When the titanium tungsten nitride TiW3N4 (Pm-3m) is calculated with r²SCAN, the density is 13.57 g/cc, the energy relative to competing phases is 539 meV/atom and the electronic density of states at the Fermi level N(EF) is 0.58 per eV per atom.

When the (111) surface plane of Cu4B9Se9 (P-1) is calculated with r²SCAN, the ionisation energy is 5.59 eV.

We ran r²SCAN on OsAs2P2 (P21/c) and found that its magnetization M is 0.00 μB per atom.

When the (130) surface of Cd2GaSbS2 (Cmc21) is calculated with r2SCAN+rVV10, the surface energy per unit area is 0.51 J/m^2.

When the (110) surface of Ba4BiNSe (I4mm) is calculated with r²SCAN, the surface energy per unit area is 0.41 J/m^2.

We ran r²SCAN on SrLaZnTl intermetallic (P-1) and found that its ΔHf is -0.40 eV atom⁻¹.

When the cadmium titanium tin oxide Cd2TiSnO6 (P21/c) is calculated with HSEsol, the calculated smallest direct band-gap energy Eg,dir is 3.97 eV, the density is 7.23 g/cc and the energy relative to competing phases is 30 meV/atom.

We ran r²SCAN on Ti7Ge2N10 (P-3m1) and found that its volume per atom is 10.2 Å^3/atom.

When the (11-1) surface plane of SrLa4Pb2GeBi (C2/m) is calculated with r²SCAN, the surface energy per unit area is 0.82 J/m^2.

In the lab, GeTe (R3m) shows a formation enthalpy of -32.64 kJ/mol (298 K). We ran HSEsol on β-GeTe and found that its ΔHf is -0.05 eV atom⁻¹.

We ran r²SCAN on Cu2In3Sn (Pn-3m) and found that its density is 7.75 g/cc, its energy relative to competing phases is 13 meV/atom, its cohesive energy of the solid is 3.08 eV atom⁻¹ and its electronic density of states at the Fermi level N(EF) is 0.29 per eV per atom.

When KLiSn2Te3 (P63mc) is calculated with r2SCANh, the ε∞ is 11.40, the lowest Γ-point optical vibrational wavenumber is 20 cm^-1 and the maximum phonon frequency ω_max at Γ (with NAC) is 355 cm^-1.

When GdBiCr2O6 (Pmn21) is calculated with HSE06, on the structure from r2SCAN, the high-frequency dielectric constant (HSE06) is 5.62.

When Hf3N4 (Cmcm) (temperature: 300) is calculated with r²SCAN, the max. principal κL (300 K, BTE, r2SCAN) is 17.01 W/(m·K), the κL (avg., isotopically pure, 300 K, r2SCAN-BTE) is 10.61 W/(m·K), the four-phonon contribution to the total scattering rate of heat-carrying phonons at 300 K (BTE, r2SCAN) is 11.5 %, the phonon mean free path at 50% cumulative lattice thermal conductivity at 300 K (BTE, r2SCAN) is 15.5 nm, the κ_lat along the a axis at 300 K from the phonon Boltzmann equation in r2SCAN is 17.01 W/(m·K) and the BTE-calculated b-direction phonon thermal conductivity κph at 300 K in r2SCAN is 7.65 W/(m·K).

When Nb4MoGaSn2 intermetallic (I4/mcm) is calculated with r2SCAN+rVV10, the ΔHf is -0.27 eV atom⁻¹.

When Cu3Sn (Pmmn) is measured, the volume is 14.05 Å³/atom (diffraction). We ran r2SCAN+rVV10 on epsilon-Cu3Sn (Pmmn) and found that its volume per atom is 13.8 Å^3/atom.

We ran r²SCAN on the (10-12) surface plane of lutetium zirconium nitride Lu2ZrN3 (P-3m1) and found that its WF is 1.91 eV.

When Na2SbAsSeS3 (P1) is calculated with DD-r2SCANH with spin-orbit coupling, the calculated Eg is 1.86 eV.

We ran r²SCAN on the magnesium chromium rhodium sulfide MgCrRhS4 (Imma) and found that its bulk modulus B0 is 97 GPa.

We ran r2SCAN+rVV10 on the copper scandium sulfide CuSc6S8 (Fm-3m) and found that its magnetization M is 0.00 μB per atom.

When Rb4NaSn8TeBr3Cl16 (P1) is calculated with HSEsol, the magnetization M is 0.00 μB per atom.

We ran r2SCAN+D4 on the platinum oxide PtO2 (R-3m) and found that its volume per atom is 12.0 Å^3/atom.

When the (211) surface plane of Hg2GeSiP4 (I-4) is calculated with r²SCAN, the surface energy per unit area is 0.69 J/m^2.

Experimentally, SnS2 (P-3m1) has a band gap of 2.2 eV (298 K, direct). When the tin sulfide SnS2 (I-42d) is calculated with HSE06+D3, the calculated Eg is 2.79 eV.